DFT results

| compound | space group | system | functional | remark | result | measured |
|---|---|---|---|---|---|---|
| PbCl2-type ThS₂ | Pnma, no. 62 | - | MS2 | - | formation enthalpy -2.10 eV per atom | formation enthalpy -149.3 kcal/mol (298 K, emf) |
| rock-salt YbSe | Fm-3m | - | revPBE | - | isotropic shear modulus 35.7 GPa; Young's modulus (isotropic average) 84.5 GPa; aggregate Poisson's ratio 0.184; elastic stiffness c11 114 GPa; elastic stiffness c12 9.8 GPa; elastic stiffness c13 9.8 GPa | - |
| spinel HgCr₂S₄ | - | - | B3LYP | - | Cr spin moment 2.87 μB | ordered moment 2.71 μB (for Cr, 4.2 K) |
| monoclinic LiZnPO₄ | Cc, no. 9 | - | r²SCAN+D3 | - | cell volume per atom 11.7 Å3/atom | volume 12.02 Å³/atom (diffraction) |
| rock-salt SrSe | Fm3̄m, no. 225 | - | rev-vdW-DF2 | - | unit-cell parameter a 6.244 Å | a = 6.234 Å (rock-salt (B1)) |
| NbRh3 | Pm-3m | - | r²SCAN0 | - | formation enthalpy -0.78 eV per atom | - |
| cubic CoO | Fm3̄m, no. 225 | - | r²SCAN+rVV10 | - | unit-cell parameter a 4.216 Å | a = 4.25 Å (rock salt) |
| Ru2VGe | Fm-3m | - | vdW-DF3-opt2 | - | cell volume per atom 13.4 Å3/atom | - |
| L12 Zr₃Al | - | - | optB86b-vdW | - | cell volume per atom 20.6 Å3/atom | volume 21.18 Å³/atom (diffraction) |
| XA-type Fe₂CoSi | - | - | B3LYP | - | Fe spin moment 2.98 μB; Co spin moment 1.57 μB | - |
| hexagonal Na₃Sb | P6₃/mmc, no. 194 | - | B3LYP | - | theoretical minimum direct band gap 1.39 eV | band gap 1.1 eV (hexagonal, Na3As type, n-type) |
| orthorhombic Re₂P | Pnma, no. 62 | - | HSE06+D3 | - | formation enthalpy -0.51 eV per atom | - |
| α-As₂Te₃ | - | - | optB88-vdW | - | cell volume per atom 29.9 Å3/atom | volume 28.25 Å³/atom (diffraction) |
| aluminate sodalite Ca₄Al₆WO₁₆ | I4̄3m, no. 217 | - | PBE0 | - | unit-cell parameter a 9.374 Å | a = 9.29 Å (diffraction) |
| Ag5SbS4 | Cmc21 | - | r²SCAN, corrected for spin-orbit coupling | - | formation enthalpy -0.18 eV per atom | - |
| cubic NaClO₃ | - | - | AM05 | - | unit-cell parameter a 6.693 Å | a = 6.58 Å (G0_1 (NaClO3 type), diffraction) |
| full-Heusler Ru₂TiGe | - | - | B3LYP | - | theoretical minimum direct band gap 1.14 eV | - |
| triclinic CuSO₄·5H₂O | P1̄, no. 2 | - | B3LYP | - | cell volume per atom 9.2 Å3/atom | volume 8.72 Å³/atom (diffraction) |
| CeNiC2 | Amm2 | - | revTPSS | - | formation enthalpy -0.26 eV per atom | - |
| Ba2YInTe5 | Cmc21 | - | r²SCAN, corrected for spin-orbit coupling | - | formation enthalpy -1.57 eV per atom | - |
| A15 V₃Ir | Pm3̄n, no. 223 | - | MS2 | - | longitudinal acoustic velocity (vL) 6.43 km/s; transverse sound velocity vt 3.57 km/s; Debye temp. 496 K | Debye temperature 460 K (A15) |
| orthorhombic Tl₂Cu₂SnS₄ | Ibam, no. 72 | - | r²SCAN, corrected for spin-orbit coupling | - | theoretical minimum direct band gap 0.70 eV | - |
| rhombohedral CsGeI₃ | R3m, no. 160 | - | r²SCANh | - | unit-cell parameter a 8.448 Å; lattice constant c 10.845 Å | a = 8.358, c = 10.61 Å (293 K, diffraction) |
| zinc-blende CdSe | F-43m | - | r²SCAN | - | cell volume per atom 28.9 Å3/atom | CdSe (P63mc): volume 28.05 Å³/atom (diffraction) |
| PrFe4P12 | Im-3 | - | DFT-LDA | - | cell volume per atom 13.4 Å3/atom | volume 14.03 Å³/atom (diffraction) |
| cristobalite-type BPO₄ | I4̄, no. 82 | - | r²SCAN | - | unit-cell parameter a 4.352 Å; lattice constant c 6.659 Å | a = 4.332, c = 6.64 Å (high-cristobalite type, X-ray diffraction) |
| monoclinic CaV₂O₆ | C2/m, no. 12 | geometry optimized with r2SCAN | B3LYP | it relaxed far from the starting structure | theoretical minimum direct band gap 4.78 eV | - |
| orthorhombic LiGaS₂ | - | geometry optimized with r2SCAN | G0W0@r²SCAN | - | theoretical minimum direct band gap 4.90 eV | optical gap 4.02 eV (at 80 K, from a Tauc plot of absorption, on a single crystal) |
| body-centered cubic Na | - | - | revPBE+D3 | - | cell volume per atom 33.8 Å3/atom | volume 37.71 Å³/atom (5 K, diffraction) |
| orthorhombic Bi₂WO₆ | Pca2₁, no. 29 | - | r²SCAN | - | formation enthalpy -1.84 eV per atom | formation enthalpy -1441 kJ/mol (oxide-melt solution calorimetry) |
| Li2In2SiSe6 | Cc | - | r²SCAN+D4 | - | cell volume per atom 25.3 Å3/atom | volume 25.07 Å³/atom (296 K, diffraction) |
| gamma-CuI | - | - | r²SCANh | - | cell volume per atom 27.5 Å3/atom | volume 27.74 Å³/atom (diffraction) |